First-principles data

At the PET-OMat-S (machine-learned potential) level, MoZrN$_2$ in P$\bar{3}$m1 (remark: without LO-TO splitting) shows a highest phonon wavenumber at q = 0 (without LO–TO splitting) of 538 cm^-1.
According to DFT-PBEsol, osbornite (titanium mononitride) (remark: without LO-TO splitting) has a highest phonon wavenumber at q = 0 (without LO–TO splitting) of 536 cm^-1.
At the SevenNet-l3i5 (machine-learned potential) level, NbSi$_7$C$_8$ in P3m1 (remark: without LO-TO splitting) shows a highest phonon wavenumber at q = 0 (without LO–TO splitting) of 883 cm^-1.
At the SevenNet-l3i5 (machine-learned potential) level, AlB2-type scandium diboride in P6/mmm (remark: without LO-TO splitting) shows a highest phonon wavenumber at q = 0 (without LO–TO splitting) of 569 cm^-1.
At the PET-OMAD-S (machine-learned potential) level, TaNbAsBi in Imm2 (remark: without LO-TO splitting) shows a highest phonon wavenumber at q = 0 (without LO–TO splitting) of 261 cm^-1.
At the PET-MAD-S 1.6 (machine-learned potential) level, RhRu$_3$ in Pm$\bar{3}$m (under biaxial strain of +2% in the (110) plane) (remark: without LO-TO splitting) shows a highest phonon wavenumber at q = 0 (without LO–TO splitting) of 190 cm^-1.
According to PET-MAD-S 1.6 (machine-learned potential), TaSiC2 in P3m1 (remark: without LO-TO splitting) has a highest phonon wavenumber at q = 0 (without LO–TO splitting) of 836 cm^-1.
At the DFT-PBE level, ordered Cd$_{0.5}$Zn$_{0.5}$Se$_{0.5}$Te$_{0.5}$ in R3m (remark: without LO-TO splitting) shows a highest phonon wavenumber at q = 0 (without LO–TO splitting) of 173 cm^-1.
At the DFT-r2SCAN level, In$_2$Ba in P4/nmm (-3% strain applied along the [110] axis) (remark: without LO-TO splitting) shows a highest phonon wavenumber at q = 0 (without LO–TO splitting) of 133 cm^-1.
According to DFT-PBE, LiC in Immm (under biaxial strain of -1.5% in the (100) plane) (remark: without LO-TO splitting) has a highest phonon wavenumber at q = 0 (without LO–TO splitting) of 1895 cm^-1. Experimentally, unstrained LiC (Immm) has a highest zone-centre phonon of 1872 cm⁻¹ (powder, Raman at room temperature).
According to DFT-PBEsol, ordered In$_{0.5}$Ga$_{0.5}$As$_{0.5}$Sb$_{0.5}$ in P3m1 (+1.5% shear, axes [0001] and [1$\bar{1}$00]) (remark: without LO-TO splitting) has a highest phonon wavenumber at q = 0 (without LO–TO splitting) of 238 cm^-1.
At the PBE+D3(BJ) level, CdTeMoO$_6$ in P$\bar{4}$2$_1$m (under biaxial strain of +2.4% in the (001) plane) (remark: without LO-TO splitting) shows a highest phonon wavenumber at q = 0 (without LO–TO splitting) of 931 cm^-1.
According to DFT-PBEsol, a sheet of TaSe2 (-2% uniaxial strain in its plane, at right angles to a shortest lattice vector) (remark: without LO-TO splitting) has a highest phonon wavenumber at q = 0 (without LO–TO splitting) of 263 cm^-1.
According to MACE-MPA-0 (machine-learned potential), TiMo$_3$N$_4$ in R$\bar{3}$m (remark: without LO-TO splitting) has a highest phonon wavenumber at q = 0 (without LO–TO splitting) of 520 cm^-1.
At the rigid-ion Morse (force field) level, ordered Sn$_{0.5}$Si$_{0.5}$O$_2$ in P2$_1$ (remark: doubtful: it relaxed to a cell whose proportions differ from the given one's by over 8%; without LO-TO splitting) shows a highest phonon wavenumber at q = 0 (without LO–TO splitting) of 1018 cm^-1.
At the rev-vdW-DF2 level, Sn2SeH2 in C2/m (remark: without LO-TO splitting) shows a highest phonon wavenumber at q = 0 (without LO–TO splitting) of 1254 cm^-1.
At the DFT-PBEsol level, ordered In$_{0.25}$Al$_{0.75}$P$_{0.5}$As$_{0.5}$ in Pmm2 (under biaxial strain of +3% in the (010) plane) (remark: without LO-TO splitting) shows a highest phonon wavenumber at q = 0 (without LO–TO splitting) of 411 cm^-1.
At the DFT-PBEsol level, MoRu2Al in Fm-3m (at 3 GPa) (remark: without LO-TO splitting) shows a highest phonon wavenumber at q = 0 (without LO–TO splitting) of 326 cm^-1.
At the DFT-r2SCAN level, tetragonal PbTiO3 in P4mm (+2% biaxial strain in the (001) plane, other dimensions held) (remark: without LO-TO splitting) shows a highest phonon wavenumber at q = 0 (without LO–TO splitting) of 755 cm^-1. Experiment gives unstrained PbTiO3 (tetragonal, P4mm) a highest zone-centre phonon of 794 cm⁻¹ (single crystal, A1(LO3) mode, Raman).
According to PET-OMat-S+D3(BJ) (machine-learned potential), HgMg3S3Se in P3m1 (remark: without LO-TO splitting) has a highest phonon wavenumber at q = 0 (without LO–TO splitting) of 376 cm^-1.
According to PET-OMAD-S (machine-learned potential), Al$_2$Nb in I4/mmm (pressurized to 3 GPa) (remark: without LO-TO splitting) has a highest phonon wavenumber at q = 0 (without LO–TO splitting) of 329 cm^-1.
According to PET-OMat-S (machine-learned potential), NiZrH$_2$ in Cmmm (remark: without LO-TO splitting) has a highest phonon wavenumber at q = 0 (without LO–TO splitting) of 1209 cm^-1.
At the DFT-PBEsol level, half-Heusler SnCoNb (under biaxial strain of +0.75% in the (001) plane) (remark: without LO-TO splitting) shows a highest phonon wavenumber at q = 0 (without LO–TO splitting) of 254 cm^-1.
At the DFT (LDA) level, hexagonal gallium(III) nitride (remark: without LO-TO splitting) shows a highest phonon wavenumber at q = 0 (without LO–TO splitting) of 698 cm^-1. Measurements on it find a highest zone-centre phonon of 692 cm⁻¹ (300 K, inelastic x-ray scattering).
At the SevenNet-0 (machine-learned potential) level, Pb$_2$SnO$_6$ in C2/m (remark: without LO-TO splitting) shows a highest phonon wavenumber at q = 0 (without LO–TO splitting) of 561 cm^-1.
At the SevenNet-l3i5 (machine-learned potential) level, PtFeP in P$\bar{6}$2m (remark: without LO-TO splitting) shows a highest phonon wavenumber at q = 0 (without LO–TO splitting) of 394 cm^-1.
According to SevenNet-l3i5 (machine-learned potential), CuPt-ordered Ga2PAs in R3m (on the lattice of Al2PAs) (remark: without LO-TO splitting) has a highest phonon wavenumber at q = 0 (without LO–TO splitting) of 328 cm^-1.
According to PBEsol+D3, ordered CdS$_{0.5}$Se$_{0.5}$ in P$\bar{4}$m2 (-2% strain applied along the [100] axis) (remark: without LO-TO splitting) has a highest phonon wavenumber at q = 0 (without LO–TO splitting) of 272 cm^-1.
According to PET-OMat-S (machine-learned potential), WPt in P4/mmm (-4.5% uniaxial strain along [110]) (remark: without LO-TO splitting) has a highest phonon wavenumber at q = 0 (without LO–TO splitting) of 161 cm^-1.
According to PET-OMAD-S (machine-learned potential), ordered In$_{0.5}$Al$_{0.5}$As$_{0.25}$Sb$_{0.75}$ in Pmm2 ((100) biaxial strain, ε$_∥$ = +1.6%, ε$_⊥$ = 0) (remark: without LO-TO splitting) has a highest phonon wavenumber at q = 0 (without LO–TO splitting) of 313 cm^-1.
At the rev-vdW-DF2 level, half-Heusler titanium cobalt antimonide (remark: without LO-TO splitting) shows a highest phonon wavenumber at q = 0 (without LO–TO splitting) of 253 cm^-1. As measured, it has a highest zone-centre phonon of 264 cm⁻¹ (half-Heusler, 300 K, Raman spectroscopy).
According to DFT-PBEsol, ordered In$_{0.25}$Ga$_{0.5}$Al$_{0.25}$P in Amm2 (under biaxial strain of -1% in the (100) plane) (remark: without LO-TO splitting) has a highest phonon wavenumber at q = 0 (without LO–TO splitting) of 422 cm^-1.